First-principles data

When monoclinic Mg15SnTe8S8 (No. 5) is calculated with HSEsol, the volume per atom is 27.5 Å³ per atom.
When monoclinic CoNb3Se8 (No. 10) is calculated with r²SCAN+rVV10, the volume per atom is 21.7 Å³ per atom.
We ran DFT (r2SCAN) on Ba7CdGa32O56 (C2) and found that its volume per atom is 14.8 Å³ per atom.
When Ni9O10 (P-1) is calculated with r²SCAN+U, the volume per atom is 9.4 Å³ per atom.
When rhombohedral Pt2Te3 (No. 166) is calculated with r²SCAN+D4, the volume per atom is 24.1 Å³ per atom. Experimentally, it has a volume of 23.54 Å³/atom (diffraction).
We ran DFT (r2SCAN) on SrNi4Zn8 (I4/mmm) and found that its volume per atom is 14.3 Å³ per atom.
We ran DFT (r2SCAN) on rhombohedral Rb6PdSn2 (No. 166) and found that its volume per atom is 44.6 Å³ per atom.
We ran DFT (r2SCAN) on Ni3Si4 (C2/m) and found that its volume per atom is 12.5 Å³ per atom.
When YNi2P2 (I4/mmm) is calculated with DFT (r2SCAN), the volume per atom is 13.9 Å³ per atom.
When hexagonal InAl3Te4 (No. 186) is calculated with DFT (r2SCAN), the volume per atom is 33.8 Å³ per atom.
We ran r²SCAN+U on monoclinic LaCoO3 (No. 15) and found that its volume per atom is 11.9 Å³ per atom. Experiment gives it a volume of 11.11 Å³/atom (diffraction).
When tetragonal Mn3Ni7Ge2 (No. 139) is calculated with DFT (r2SCAN), the volume per atom is 11.8 Å³ per atom.
We ran hybrid DFT (HSE06) on hexagonal AuScO2 (No. 194) and found that its volume per atom is 13.8 Å³ per atom.
We ran DFT (r2SCAN) on orthorhombic Ti4PN2 (No. 63) and found that its volume per atom is 11.8 Å³ per atom.
When orthorhombic MnGeN2 (No. 33) is calculated with r²SCANh, the volume per atom is 11.8 Å³ per atom.
We ran DFT (r2SCAN) on rock-salt BaS (Fm-3m) and found that its volume per atom is 33.2 Å³ per atom. Measurements on it find a volume of 32.58 Å³/atom (diffraction).